First-principles data

Within HSE06 hybrid DFT, CsLiS2 [Imm2] is found to have a theoretical min. direct gap of 2.852 eV.
Within HISS+SOC, Ge5SSeTe3 [Cm] (+2% biaxial strain in the (001) plane) is found to have a theoretical min. direct gap of 1.287 eV, a strain energy per atom of 3.331 meV atom⁻¹ and an average in-plane stress (tensile positive) of 1.006 GPa.
Within HSE06 hybrid DFT, LuIn2GaO6 [P-6m2] is found to have a theoretical min. direct gap of 3.273 eV.
CdZn2In2O6 [R3m] was studied in AM05+U, where its theoretical min. direct gap equals 0.773 eV.
Within r2SCAN meta-GGA, coesite (silica) [C2/c] (under biaxial strain of +2.4% in the (100) plane, other dimensions fixed) is found to have a theoretical min. direct gap of 6.255 eV. When unstrained SiO2 (P42/mnm) is measured, the optical gap is 8.75 eV (single crystal, 290 K, optical absorption threshold).
GeSiC2 [P-6m2] (+1.5% uniaxial deformation along [1-100], cell otherwise fixed) was studied in HSE06+D3(BJ), where its theoretical min. direct gap equals 2.370 eV.
Ga2TeSe [P-6m2] (-1.2% axial strain in the [11-20] direction) was studied in HSE06+D3, where its theoretical min. direct gap equals 1.102 eV, its strain energy per atom equals 1.216 meV atom⁻¹ and its uniaxial stress (tension positive) equals -1.018 GPa. In experiments on GaTe0.5Se0.5 (alloy, monoclinic, C2/m), the band gap is 1.8 eV (nanostructure, photoluminescence).
K2Na2OSe [P4mm] was studied in DD-r²SCANH, where its theoretical min. direct gap equals 4.171 eV.
Within GW (G₀W₀@PBEsol), MgHg2Se3 [Cmc21] is found to have a theoretical min. direct gap of 0.728 eV.
CsZn4P2As [P4/mmm] was studied in HSE06 hybrid DFT, where its theoretical min. direct gap equals 0.870 eV, its hole eff. mass (directional harmonic avg.) equals 0.326 mₑ, its shear modulus (VRH average) equals 24.09 GPa, its isotropic Young's modulus in the Voigt–Reuss–Hill (VRH) scheme equals 59.71 GPa, its C11 equals 103.0 GPa and its C12 equals 14.43 GPa.
LaTaO4 (lanthanum tantalate) [I41/a] (+1.2% (001) biaxial strain) was studied in SCAN+rVV10, where its theoretical min. direct gap equals 5.271 eV.
Within DD-PBE0, CaZn5S4Se2 [P3m1] is found to have a theoretical min. direct gap of 2.718 eV.
Zn5SSe4 [R3m] was studied in HSE06 hybrid DFT, where its theoretical min. direct gap equals 2.390 eV. In the lab, ZnS0.2Se0.8 (P63mc) shows a band gap of 2.84 eV (nanostructure, UV-vis absorption edge).
RaNaSF [P4/nmm] was studied in HSE06 hybrid DFT, where its theoretical min. direct gap equals 3.952 eV.
Within HSE06 hybrid DFT, 2H-silicon carbide (+1.6% axial strain in the [1-100] direction) is found to have a theoretical min. direct gap of 4.976 eV. When unstrained SiC (3C, F-43m) is measured, the smallest direct gap is 6.0 eV (298 K).
B2NP [P-4m2] (+1% axial strain in the [001] direction) was studied in HSE03, where its theoretical min. direct gap equals 1.193 eV.
Within PBE0, W3MoSe8 [P-6m2] (+1.2% (0001) biaxial strain) is found to have a theoretical min. direct gap of 2.311 eV.
ScInN2 [P3m1] (under 8 GPa) was studied in HSE06 hybrid DFT, where its theoretical min. direct gap equals 2.678 eV.
Within HSE06 hybrid DFT, SrInGaSnO6 [R3] is found to have a theoretical min. direct gap of 3.522 eV and a hole eff. mass (directional harmonic avg.) of 2.322 mₑ.
Ga4Sb3P [P-43m] (-1.5% axial strain in the [111] direction) was studied in HISS, where its theoretical min. direct gap equals 1.163 eV, its strain energy per atom equals 2.354 meV atom⁻¹ and its uniaxial stress (tension positive) equals -1.940 GPa.
Within HSE06 hybrid DFT, AsNbO4 [Cmc21] is found to have a theoretical min. direct gap of 3.662 eV.
Within r²SCAN+D4, CuPS3 [P42/mnm] is found to have a theoretical min. direct gap of 1.491 eV. In the lab, CuPS3 (P42/mnm) shows a band gap of 2.2 eV (298 K, UV-vis diffuse reflectance).
MgAg2SnTe4 [I-4] (+2.4% uniaxial strain along [100], other dimensions held) was studied in GLLB-SC, where its theoretical min. direct gap equals 0.913 eV.
Sr2WCO6 [P-1] was studied in HSE06 hybrid DFT, where its theoretical min. direct gap equals 2.671 eV, its shear modulus (VRH average) equals 46.59 GPa, its isotropic Young's modulus in the Voigt–Reuss–Hill (VRH) scheme equals 125.8 GPa, its Poisson's ratio (Hill) equals 0.350, its polycrystalline longitudinal sound velocity equals 5.591 km/s and its polycrystalline transverse sound velocity equals 2.685 km/s.
MgZnSe2 [R3m] (-1.2% (0001) biaxial strain) was studied in GW (G₀W₀@PBE), where its theoretical min. direct gap equals 2.935 eV.
Within HSE06 hybrid DFT, SnCdTe2 [P3m1] is found to have a theoretical min. direct gap of 0.445 eV.
Within ωB97X, CaMgTe2 [R-3m] (under biaxial strain of -3.6% in the (0001) plane, other dimensions fixed) is found to have a theoretical min. direct gap of 7.679 eV.
Zn2SiO4 (zinc silicate) [I-42d] was studied in HSE06 hybrid DFT, where its theoretical min. direct gap equals 4.787 eV. When Zn2SiO4 (willemite, R-3) is measured, the band gap is 5.4 eV.
B4NP2As [Pmm2] was studied in B3LYP, where its theoretical min. direct gap equals 1.868 eV.
Ag2In2TeSe3 [C2] was studied in r2SCAN meta-GGA, where its theoretical min. direct gap equals 0.423 eV.
HfSe2 (hafnium diselenide) [Pbca] was studied in DFT-LDA, where its theoretical min. direct gap equals 0.801 eV. In the lab, HfSe2 (1T, P-3m1) shows a smallest direct gap of 2.02 eV (reflectivity).
Within HSE06 hybrid DFT, YSc3O8 [Cm] (under biaxial strain of +1.6% in the (010) plane, other dimensions fixed) is found to have a theoretical min. direct gap of 5.402 eV.